Simulation summary

NaCdBi (Pnma) | DFT (PBEsol) | shear modulus 10 GPa | Young's modulus 28 GPa
mullite-type Bi₂Ga₄O₉ | r2SCAN+rVV10 | bulk modulus 108 GPa [experiment: bulk modulus = 102 GPa (synchrotron powder XRD in diamond anvil cell)]
rock-salt AlN, Ca replacing Al (Ca_Al) | a hydrogen-like model (on r2SCAN's band mass) (remark: a hydrogen-like estimate) | defect's acceptor level, above the valence-band top 0.05 eV | defect's deepest level, from the nearer band edge 0.05 eV
Pb6O(BO3)3Br (Pbcm), (110) surface | r2SCAN+rVV10 | ionization potential 5.53 eV
ZrTi₂Co₃ (P4/mmm, No. 123), (1 1 0) surface | r2SCAN meta-GGA | adsorption energy of H by r2SCAN -0.96 eV | adsorption energy of O by r2SCAN -2.71 eV | adsorption energy of H less that of O by r2SCAN 1.76 eV
Cs₃SbI (C2/m, No. 12), (0 0 1) surface | r2SCAN+rVV10 | surface energy 0.10 J/m²
K2(BF4)F2 (Cm) | r2SCAN+rVV10 (remark: the magnetic order is undecided) | largest atomic moment 0.48 μB | magnetisation 0.00 T | lead of parallel spins over the best other order 0.0 meV per magnetic atom
In2BiSe (P4/mmm), (110) surface | r2SCAN+rVV10 | work function 4.34 eV
KAg₂SbS₄ (I-42m, No. 121), (0 0 1) surface | r2SCAN meta-GGA | surface energy 0.19 J/m²
AgS₂ (Pa-3, No. 205) | HSE06 hybrid DFT | density 4.77 g/cm³ | energy above competing phases 110 meV/atom
Tl2SnO3 (Pnma) | r2SCAN meta-GGA | bulk modulus 45 GPa
NiGe(BO3)2 (R-3) | HSE06 hybrid DFT (remark: the magnetic order is undecided) | largest atomic moment 1.75 μB | magnetisation 0.27 T | lead of parallel spins over the best other order 0.0 meV per magnetic atom